## K3TaS4 in P-43m
r2SCAN results
E_f: -1.40 eV/atom

## strontium nitride bromide in R3m, no. 160
evGW0@PBEsol results
theoretical direct gap E_g,dir: 3.018 eV

## FeB-type manganese monoboride in Pnma, no. 62, under biaxial strain of -1% in the (100) plane
r2SCAN+rVV10 results
theoretical band gap: 0.00 eV
experimental value: unstrained MnB (Pnma): band gap = 0 eV (a metal, no gap)

## Ga2Al2N3Sb in Amm2
r2SCAN results
remark: doubtful
near-Fermi-level density of states (DOS, window half-width ≈ 0.2 eV): 0.235 states/eV per atom

## NiAs-type niobium monosulfide in P63/mmc, no. 194, initial structure: NiAs type
LDA results
volume: 14.9 Å³/atom
experimental value: volume = 15.42 Å³/atom (diffraction)

## Be2 Cd2 S1 Te3 in Pmm2, no. 25
AM05 results
theoretical band gap: 1.10 eV

## Nb1 Se4 Zr1 in P2/m, no. 10
rVV10 results
near-Fermi-level density of states (DOS, window half-width ≈ 0.2 eV): 0.482 states/eV per atom
modulus of rigidity (Hill average): 25.83 GPa
Hill Young's modulus E_H: 63.70 GPa
ν_VRH: 0.233

## wurtzite beryllium sulphide in P63mc, no. 186, pressure: 3 GPa
r2SCAN results
theoretical direct gap E_g,dir: 5.662 eV

## ordered SnS1.5Se0.5 in Pm, no. 6
rVV10 results
remark: without LO-TO splitting
highest phonon wavenumber at q = 0 (without LO–TO splitting): 298 cm-1

## ordered InP0.2Sb0.8 in R3m, no. 160, ε_biax = +3% in the (0001) plane, all other strains zero
MACE-MPA-0 (machine-learned potential) results
elastic strain energy: 18.81 meV per atom
average in-plane normal stress (+ tensile, − compressive): 2.765 GPa

## Bi1 Ca1 Li1 in I4/mmm, no. 139
PBEsol+D3(BJ) results
remark: doubtful: it includes the strain energy of another functional's geometry
E_f: -0.73 eV/atom

## BiInSb2Se6 in Imm2
MS-B86bl results
theoretical band gap: 0.00 eV

## RhNi2Al3 in P-3m1
r2SCAN+rVV10 results
near-Fermi-level density of states (DOS, window half-width ≈ 0.2 eV): 0.539 states/eV per atom
intraband plasma frequency ω_p (isotropic average): 6.314 eV
in-plane Drude plasma frequency: 6.237 eV
c-axis unscreened plasma energy: 6.466 eV
ρ_0λ averaged over transport directions: 8.020 10⁻¹⁶ Ω m²
basal-plane ρλ: 8.276 10⁻¹⁶ Ω m²

## Ag1 Hg1 Mg2 Zn2 in C2/m, no. 12, ε_biax = +2.25% in the (001) plane, all other strains zero
PET-OMat-S (machine-learned potential) results
elastic strain energy: 8.067 meV per atom
average in-plane normal stress (+ tensile, − compressive): 2.837 GPa

## Au1 Cs3 K2 Sb2 in R-3m, no. 166, ε_biax = +2.4% in the (0001) plane, all other strains zero
r2SCAN results
remark: without LO-TO splitting
highest phonon wavenumber at q = 0 (without LO–TO splitting): 160 cm-1

## Cd1 Pb4 Se2 Te3 in C2/m, no. 12
HSE06 results
effective mass of electrons: 0.18 m_0

## Ba1 Cd2 O3 in Immm, no. 71
PBEsol results
volume: 15.7 Å³/atom

## Ag2HfBr5Cl in Cm
r2SCAN+D3(BJ) results
highest zone-center phonon frequency of the computed cell: 281.2 cm-1
ΔE_mix vs. P-31m Ag2HfCl6 and P-31m Ag2HfBr6: -0.477 meV per atom

## As2 B3 Sb1 in P3m1, no. 156
PET-OMAD-S (machine-learned potential) results
modulus of rigidity (Hill average): 88.24 GPa
Hill Young's modulus E_H: 212.6 GPa
elastic constant C11: 246.3 GPa
elastic constant C12: 58.35 GPa
elastic constant C13: 49.14 GPa
elastic constant C33: 273.6 GPa

## Ag2 Au1 Zr1 in Pmm2, no. 25
HSEsol+SOC results
theoretical band gap: 0.00 eV

## gadolinium nickel borocarbide in I4/mmm, no. 139
r2SCAN results
remark: without LO-TO splitting
highest phonon wavenumber at q = 0 (without LO–TO splitting): 1265 cm-1

## Cu1 Mo1 V2 in P4/nmm, no. 129
PBEsol results
volume: 13.2 Å³/atom

## As3 Ga3 In2 Sb2 in R3m, no. 160, in the In2Ga3P3Sb2 lattice
HSE06 results
theoretical band gap: 0.00 eV

## strontium metatantalate in C2/m, no. 12
AM05 results
theoretical direct gap E_g,dir: 4.173 eV
experimental value: SrTa2O6 (orthorhombic, Pnma): band gap = 4.4 eV

## Ge2 Ta2 V1 Zr1 in I4mm, no. 107
PBEsol+DMFT results
largest long-lived d-shell local moment in the paramagnetic state: 0.885 μB
largest instantaneous d-shell magnetic moment: 2.112 μB
mass enhancement m*/m: 1.498

## Ta2NbRu6Pt3 in C2/m, at 4 GPa
r2SCAN results
longest Nb–neighbour distance in the first coordination sphere: 2.763 angstrom
volume change: -1.289 %

## Pt4 S3 Se3 Te2 in P3m1, no. 156
rVV10 results
remark: without LO-TO splitting
highest phonon wavenumber at q = 0 (without LO–TO splitting): 288 cm-1

## Au6 Cd1 Pd1 in I4/mmm, no. 139
rVV10 results
remark: doubtful
near-Fermi-level density of states (DOS, window half-width ≈ 0.2 eV): 0.331 states/eV per atom

## Li1 Na1 Te1 in F-43m, no. 216
PBEsol results
bulk modulus K: 23 GPa

## La2AsSe in Pmmn
r2SCAN results
Θ_D (elastic): 278.1 K

## Br1 H2 I3 Na2 in Fmm2, no. 42
LDA results
effective mass of electrons: 0.27 m_0

## antiperovskite La3CSn
LDA results
E_f: -0.41 eV/atom